Fe$_{3}$Cr$_{2}$O$_{7}$F$_{7}$ (space group P-1) | DFT-PBE | average volume per atom: 14.9 Å³ per atom
LiAg2Ge (space group Fm-3m) | DFT-PBE | average volume per atom: 16.6 Å³ per atom [measured: volume 15.82 Å³/atom (diffraction)]
LaNF (space group C2/m) | r2SCAN+rVV10 | average volume per atom: 15.1 Å³ per atom
CaIr$_{2}$Zn$_{2}$ (space group P4/nmm) | DFT-r2SCAN | average volume per atom: 17.6 Å³ per atom
Na$_{2}$HgS$_{2}$ (space group C2/m) | DFT-r2SCAN | average volume per atom: 25.1 Å³ per atom
LiGaO2 (space group P4/mmm) | DFT-PBE | average volume per atom: 8.7 Å³ per atom [measured: LiGaO2 (Pna21): volume 10.75 Å³/atom (diffraction)]
Pt$_{6}$S$_{5}$Br$_{2}$ (space group I-4m2) | HSE06+D3 | average volume per atom: 19.5 Å³ per atom
V$_{2}$Mo$_{2}$O$_{11}$ (space group P-1) | r2SCAN+rVV10 | average volume per atom: 13.2 Å³ per atom
CsBeAsO$_{4}$ (space group F-43m) | DFT-r2SCAN | average volume per atom: 16.0 Å³ per atom [measured: CsBeAsO4 (Pna21): volume 15.20 Å³/atom (293 K, diffraction)]
B2 titanium carbide | DFT-PBE | average volume per atom: 10.0 Å³ per atom [measured: TiC (Fm-3m): volume 10.13 Å³/atom (diffraction)]
BaAg$_{2}$SnS$_{4}$ (space group I222) | DFT-r2SCAN | average volume per atom: 25.4 Å³ per atom [measured: volume 24.78 Å³/atom (diffraction)]
Cu4TiS4 (space group I-42m) | DFT-r2SCAN | average volume per atom: 17.8 Å³ per atom
EuReB4 (space group Cmmm) | DFT-r2SCAN | average volume per atom: 10.7 Å³ per atom
Th$_{2}$SbON (space group Cmme) | DFT-HSE06 | average volume per atom: 21.0 Å³ per atom
alpha-KNO3 (space group Pnma) | DFT-PBE | average volume per atom: 17.0 Å³ per atom [measured: volume 15.96 Å³/atom (298 K, diffraction)]
MnSbO$_{3}$ (space group C2/c) | DFT-PBE | average volume per atom: 12.9 Å³ per atom